Computed values

- CaZn5Te6 (space group P3m1): WC harmonic average of the effective mass of holes over crystal directions 0.347 m₀
- InGa$_5$B$_2$N$_8$ (space group R3m): DFT (LDA) harmonic average of the effective mass of holes over crystal directions 0.650 m₀
- YIn$_3$ (space group I4/mmm): DFT-PBEsol in-plane ρ$_0$ × λ (⊥ c) 12.19 10⁻¹⁶ Ω m², out-of-plane (c-axis) ρλ product 10.02 10⁻¹⁶ Ω m²
- MgZn$_2$O$_3$ (space group Imm2): DD-r2SCANH theoretical direct band gap 4.137 eV; vs measured: MgZn2O3 (alloy, P63mc): band gap = 3.99 eV (film, optical transmission)
- W$_3$Mo$_5$ (space group C2): HSEsol atomic volume 15.3 Å³/atom
- AlScIn2N4 (space group C2/m): PET-OMat-S+D3(BJ) (machine-learned potential) E$_f$ -0.71 eV per atom
- SrZnOTe (space group P63mc), -0.75% biaxial strain in the (10-10) plane: DFT-PBEsol (remark: without LO-TO splitting) top zone-centre optical mode 574 cm-1
- Mg$_3$Al$_3$Sb$_3$SO$_2$ (space group Cm): DFT (LDA) (remark: doubtful: the cell's symmetry or starting geometry may have kept it from a lower structure) electronic density of states near the Fermi level (within about 0.4 eV) 0.112 states/eV per atom
- NbV2C2 (space group R-3m): DFT (LDA) atomic volume 10.7 Å³/atom
- Cd4SSe3 (space group Pm), -1.6% biaxial strain in the (001) plane: DFT-r2SCAN frequency of the lowest Γ-point optical mode (negative values denote imaginary frequencies) 31.21 cm-1
- MgZrZn$_2$ (space group Fm$\bar{3}$m): revTPSS electronic density of states near the Fermi level (within about 0.2 eV) 0.309 states/eV per atom, average electron speed at the Fermi level 5.557 10⁵ m/s
- PbZn$_3$Se$_4$ (space group P$\bar{4}$3m): DFT-PBEsol C$_{11}$ 65.40 GPa, C$_{12}$ 46.23 GPa, C$_{44}$ -0.14 GPa, arithmetic mean of the Voigt and Reuss shear moduli 2.42 GPa, Young's modulus (Voigt–Reuss–Hill average) 7.14 GPa, VRH Poisson's ratio 0.477